Computed values

In experiments on SiTe (amorphous), the optical gap is 1.24 eV (mobility edge to mobility edge transition, pump-probe reflectivity).
Q: What does DFT-HSE06 give for rhombohedral SiTe (silicon monotelluride) [R3m]?
A: The theoretical E_gap is 0.12 eV.

Q: What does DFT-HSE06 give for TiP2O7 [Pba2]?
A: The theoretical E_gap is 5.39 eV.

Q: What does DFT-HSE06 give for orthorhombic NbHfGaO6 [Pna21]?
A: The theoretical E_gap is 5.14 eV.

Task: estimate the DFT-HSE06 result for monoclinic TiMgCs2Te4 [C2/c].
Answer: theoretical E_gap 1.78 eV

Experiment gives Rb3Sb2Br9 (trigonal) an optical gap of 2.48 eV.
Task: estimate the DFT-HSE06 result for trigonal Rb3Sb2Br9 [P-3c1].
Answer: theoretical E_gap 2.52 eV

Q: What does DFT-r2SCAN give for tetragonal BePt5Rh2TiSi [I4mm]?
A: The theoretical E_gap is 0.00 eV.

Task: estimate the DFT-HSE06 result for PbFCl-type zirconium oxysulfide.
Answer: theoretical E_gap 1.60 eV

Q: What does DD-r2SCANH with spin-orbit coupling give for monoclinic ZnHgCuAgBr6 [C2]?
A: The theoretical E_gap is 2.73 eV.

Q: What does DFT-r2SCAN give for monoclinic Mn4RbO8 [Cm]?
A: The theoretical E_gap is 0.34 eV.

Task: estimate the DFT-HSE06 result for monoclinic PbSr2 [C2/m].
Answer: theoretical E_gap 0.00 eV

In the lab, CuScO2 (R-3m) shows an optical gap of 3.88 eV (3-layer polytype, powder, UV-vis absorption spectra).
Task: estimate the DFT-HSE06 result for delafossite CuScO2 [R-3m].
Answer: theoretical E_gap 3.60 eV

Q: What does DFT-HSE06 give for trigonal ZnCuLaAs2 [P3m1]?
A: The theoretical E_gap is 0.46 eV.

In experiments on In2S3 (β, I41/amd), the band gap is 2.0 eV.
Q: What does evGW0 give for In2S3 [R-3c]?
A: The theoretical E_gap is 1.62 eV.

Task: estimate the r2SCANh result for rhombohedral Ti2GaLiO6 [R3].
Answer: theoretical E_gap 4.59 eV

Task: estimate the DFT-HSE06 result for LiInSi [F-43m].
Answer: theoretical E_gap 0.60 eV

In the lab, BeO (wurtzite, P63mc) shows a band gap of 10.59 eV.
Q: What does DFT-HSE06 give for BeO [P42/mnm]?
A: The theoretical E_gap is 9.14 eV.

Q: What does DFT-HSE06 give for GeSiHI [P3m1]?
A: The theoretical E_gap is 1.40 eV.

Q: What does DFT-HSE06 give for monoclinic Cd5Cu2Cs4S8 [C2]?
A: The theoretical E_gap is 3.13 eV.

Task: estimate the DFT-HSE06 result for ErScSeS2 [Pnma] (remark: 4f levels left out).
Answer: theoretical E_gap 2.35 eV

When Ni3P (I-4) is measured, the band gap is 0 eV (a metal, no gap).
Task: estimate the DFT-r2SCAN result for cubic Ni3P (trinickel phosphide) [I-43d] (spin-paired calculation).
Answer: theoretical E_gap 0.00 eV

Q: What does DD-RSH-CAM with spin-orbit coupling give for SrMg(TeO3)2 [Pnma]?
A: The theoretical E_gap is 4.54 eV.

Task: estimate the DFT-HSE06 result for monoclinic GaScLa2O6 [P21/c].
Answer: theoretical E_gap 6.15 eV

Experiment gives CdCu2SiS4 (Pmn21) a band gap of 2.45 eV (wurtz-stannite, 300 K, indirect).
Q: What does an optimally tuned hybrid with spin-orbit coupling give for wurtz-stannite CdCu2SiS4?
A: The theoretical E_gap is 2.61 eV.

Q: What does GW (G0W0 from r2SCAN) give for triclinic MoWV4Sn2Sr2O22 [P1] (start: r²SCAN)?
A: The theoretical E_gap is 4.55 eV.

Q: What does DFT-HSE06 give for tetragonal BiAuNa4 [I41/amd]?
A: The theoretical E_gap is 0.52 eV.

Q: What does DFT-HSE06 give for cubic hafnium tungstate?
A: The theoretical E_gap is 5.46 eV.

Task: estimate the DFT-r2SCAN result for orthorhombic Pt2Co [Immm].
Answer: theoretical E_gap 0.00 eV

Q: What does rev-vdW-DF2 give for orthorhombic Ge9Te [Cmc21]?
A: The theoretical E_gap is 0.17 eV.

Measurements on SnTe (Fm-3m) find a band gap of 0.2 eV.
Q: What does HSEsol give for SnTe [P63mc]?
A: The theoretical E_gap is 0.20 eV.

Task: estimate the DFT-HSE06 result for monoclinic Al6Mg5O14 [C2/m].
Answer: theoretical E_gap 6.60 eV

Q: What does an optimally tuned hybrid with spin-orbit coupling give for rhombohedral Bi3S4Cl [R3m]?
A: The theoretical E_gap is 1.09 eV.

Q: What does DFT-HSE06 give for triclinic MoVNaO6 [P1]?
A: The theoretical E_gap is 3.23 eV.